Computed values

Formula & Space group & System & experiment & Theory & Remark & Highest zone-center phonon frequency [cm-1] \\
\hline
C3 Ge1 Ti4 & P$\bar{4}$3m & - & - & GFN1-xTB (tight binding) & without LO-TO splitting & 582 \\
Zn4GeSiO8 & I-4 & - & - & DFT-PBEsol & without LO-TO splitting & 882 \\
hexagonal La$_{2}$O$_{3}$ & P$\bar{3}$m1 & - & highest zone-centre phonon 408 cm⁻¹ (single crystal, Raman spectroscopy) & DFT-PBEsol & without LO-TO splitting & 439 \\
alpha-quartz SiO$_{2}$ & - & biaxially strained by +2% in the (0001) plane & unstrained SiO2 (P3221): highest zone-centre phonon 1157 cm⁻¹ (1.5 K, infrared reflectivity fit) & PET-OMAD-S+D3(BJ) (machine-learned potential) & without LO-TO splitting & 1122 \\
MoTe2 & - & sheet & - & RPBE & without LO-TO splitting & 280 \\
Al4 S1 Se1 Te2 & P3m1 & - & - & CHGNet 0.3.0+D3(BJ) (machine-learned potential) & without LO-TO splitting & 420 \\
O6 Si2 Ti1 & C2 & (100) plane strained biaxially by +1%, remaining dimensions unchanged & - & DFT-PBEsol & without LO-TO splitting & 1102 \\
Ge1 Hg1 O3 & C2/m & - & - & SevenNet-0 (machine-learned potential) & doubtful: it relaxed to a cell whose proportions differ from the given one's by over 8%; without LO-TO splitting & 707 \\
Hf1 Te2 & P$\bar{3}$m1 & - & - & optB88-vdW & without LO-TO splitting & 165 \\
In1 N2 Sc1 & P$\bar{4}$m2 & at the lattice parameters of GaScN$_{2}$ & - & DFT-PBEsol & without LO-TO splitting & 704 \\
Cd1 Mg1 S4 Zn2 & P3m1 & (0001) plane strained biaxially by +2%, remaining dimensions unchanged & - & DFT-PBEsol & without LO-TO splitting & 359 \\
PbSi3Ge4 & Pmm2 & - & - & PET-OMAD-S (machine-learned potential) & without LO-TO splitting & 391 \\